Simulation summary

rhombohedral MgSnN<sub>2</sub> (magnesium tin nitride) (R3m, No. 160), (11-20) face, d<sub>slab</sub> = 5.1 Å / DFT-LDA / electron affinity χ 5.14 eV
(11-20)-oriented rhombohedral Zn<sub>2</sub>PI surface (R3m, No. 160), d<sub>slab</sub> = 8.1 Å / GLLB-SC / calculated E<sub>g</sub> 3.53 eV
B1 magnesium selenide, point defect Sb<sub>Se</sub>, on 1 of 16 sublattice sites / LAK (remark: doubtful: it includes the strain energy of another functional's geometry) / substitution energy E<sub>sub</sub> 4.02 eV
(100)-oriented tetragonal IrPtO<sub>4</sub> surface (P-42<sub>1</sub>m, No. 113), d<sub>slab</sub> = 9.1 Å / MACE-MPA-0 (machine-learned potential) / γ<sub>surf</sub> 1.41 J/m2
monoclinic W<sub>2</sub>Mo<sub>2</sub>STe<sub>7</sub> (Pm, No. 6) / PBE+D3(BJ) / length of lattice vector a 6.276 angstrom / unit cell dimension b 3.421 angstrom / c lattice constant 13.26 angstrom / theoretical density 8.718 g/cm³ / mean nearest-neighbor separation 2.654 angstrom / ∠(a, c) of the conventional cell 96.55 degrees
γ-tin(II) fluoride / SevenNet-l3i5 (machine-learned potential) / average volume per atom 19.1 A^3/atom; vs observed: SnF2 (P212121): volume = 18.11 Å³/atom (diffraction)
IrNiGeSi (Pmc21) / rev-vdW-DF2 (remark: doubtful: it includes the strain energy of another functional's geometry) / formation enthalpy -0.46 eV per atom
3R-WS2 (R3m), sheet, 1 layer / PBE+D3(BJ) / E<sub>vac</sub> − E<sub>VBM</sub> 5.65 eV; vs observed: WS2 (R3m): ionisation energy = 5.74 eV (film, 1 layer)